Calculated properties

CrFe2Rh(1 0 0) surface (I4/mmm, #139), 3.6 Å film; BLYP+SOC; computed energy band gap 0.00 eV
Cd2Al8Sb2AsP5Se2 (Pm, #6); PET-OMAD-S (machine-learned potential); average volume per atom 23.5 Å3/atom
K2NiF4-type strontium orthotitanate, Sn at the Ti position, 1 in 5; DFT-PBEsol; computed max. energy gap near E_F 2.440 eV; computed occupied-unoccupied gap 2.440 eV [experimental value: undoped Sr2TiO4 (I4/mmm): band gap = 3.5 eV (powder, UV-Vis against BaSO4)]
Pd3NiSb8 (R-3, #148), neutral Sb-on-Pd antisite, 24-atom cell; DFT (r2SCAN); electronic DOS in a window of about ±0.4 eV centered on the Fermi energy 0.370 states/eV per atom
Ba5Al6 (P-6m2, #187), neutral native Ba interstitial, 33-atom cell; v2-sregTM; electronic DOS in a window of about ±0.4 eV centered on the Fermi energy 0.613 states/eV per atom
CaMgS2(0 0 1) surface (Cmcm, #63), 13.7 Å film; PBEsol+D3(BJ); EA 2.11 eV
GeSi6C (Pmm2, #25), As at the Si position (site 1 of 6), 1 in 48; GFN1-xTB (tight binding); electronic DOS in a window of about ±0.4 eV centered on the Fermi energy 0.110 states/eV per atom
Ga3AlN3P (P3m1, #156), neutral N vacancy (site 2 of 6), 48-atom cell; DFT-PBEsol; electronic DOS in a window of about ±0.4 eV centered on the Fermi energy 0.137 states/eV per atom
Mg2AuAg (Fm-3m), (110) surface, 13.9 Å film; hybrid DFT (HSE06) (remark: doubtful: it includes the strain energy of another functional's geometry); surface energy γ 0.90 J/m^2
Ca3Bi3As2PSe3 (Cm); MACE-MPA-0 (machine-learned potential); bulk modulus B 49 GPa
ScPtAg (P4/nmm, #129); DFT-PBEsol; bulk modulus B 122 GPa
imiterite (Ag2HgS2) (P21/c, #14), (0 1 0) face, 7.9 Å film; r2SCAN+SOC; EA 4.38 eV